{"compound": "AgPd2Sc", "space_group": "P4/mmm, no. 123", "system": "on the lattice of ScPd2Cu", "method": "rVV10", "DOS near EF (about ±0.2 eV) [states/eV per atom]": 0.412, "mean carrier speed at the Fermi energy [10⁵ m/s]": 2.169}
{"compound": "AlBiS3", "space_group": "P21/m, no. 11", "method": "r2SCAN", "ρ_calc [g/cm³]": 4.645, "mean nearest-neighbour (NN) spacing [Å]": 2.473, "lattice constant a [Å]": 6.033, "lattice constant b [Å]": 3.658, "lattice parameter c [Å]": 11.00, "β (conventional cell) [degrees]": 102.0}
{"compound": "CsI4In2Tl", "space_group": "P2/m, no. 10", "method": "PBEsol", "Debye characteristic temperature from elastic data [K]": 102.6}
{"compound": "Hg6S2SeTe3", "space_group": "P1, no. 1", "method": "Stillinger-Weber (force field)", "Hill shear modulus [GPa]": 16.97, "modulus of elasticity (Hill average) [GPa]": 45.76, "highest Gamma-point phonon wavenumber of the calculated cell [cm⁻¹]": 335.9, "E_mix (ref. Hg3SSe2 and Hg3STe2, both Cmc21) [meV atom⁻¹]": 2.701, "Hill-averaged Poisson ratio": 0.349, "polycrystalline longitudinal sound velocity [km s⁻¹]": 3.006}
{"compound": "CdLaCuGa2", "space_group": "I-4m2", "method": "HSE06", "DOS near EF (about ±0.2 eV) [states/eV per atom]": 0.330}
{"compound": "Fe2Pt", "space_group": "Cmmm, no. 65", "system": "on the lattice of Fe2Co", "method": "HSE06", "calculated band gap [eV]": 0.0}
{"compound": "AgAlTe2", "space_group": "P3m1, no. 156", "method": "EV93", "calculated band gap [eV]": 0.2, "experiment": "AgAlTe2 (I-42d): band gap = 2.27 eV (300 K, room-temperature measurement quoted from Tell et al.)"}
{"compound": "SrMg2As2", "space_group": "I4/mmm", "method": "PBEsol+D3(BJ)", "remark": "without LO-TO splitting", "highest optical phonon frequency at Γ [cm⁻¹]": 334}
{"compound": "infinite-layer CuO2Sr", "system": "+2.4% uniaxial strain along [110]", "method": "HISS", "calculated band gap [eV]": 0.0, "experiment": "unstrained CuO2Sr (phase not stated): optical gap = 1.8 eV"}
{"compound": "TaNb2Co6Ga3", "space_group": "Immm", "method": "HSE06", "formation energy from the elements [eV atom⁻¹]": -0.4}
{"compound": "FrCs2I3Br6", "space_group": "C2/m", "system": "on the lattice of FrCs2I3Cl6", "method": "DD-RSH-CAM", "calculated band gap [eV]": 3.7}
{"compound": "InSb-I", "system": "+4.5% biaxial strain in the (111) plane", "method": "vdW-DF3-opt1", "average volume per atom [Å³ per atom]": 37, "experiment": "unstrained InSb (F-43m): volume = 33.85 Å³/atom (diffraction)"}
{"compound": "MgHgZn2Se4", "space_group": "R3m", "method": "PBEsol", "average volume per atom [Å³ per atom]": 25}
{"compound": "orthorhombic LaO3Sc", "space_group": "Pnma, no. 62", "system": "+1.2% uniaxial strain along [010]", "method": "GW (G0W0 from r2SCAN)", "calculated band gap [eV]": 6.6, "experiment": "unstrained LaO3Sc (Pnma): band gap = 6.0 eV (onset of optical conductivity)"}
{"compound": "AlCu2GaTe4", "space_group": "I-4, no. 82", "method": "MACE-MPA-0 (machine-learned potential)", "compression modulus [GPa]": 49}
{"compound": "LuAlWO6", "space_group": "P312", "method": "HSE06", "calculated band gap [eV]": 4.5}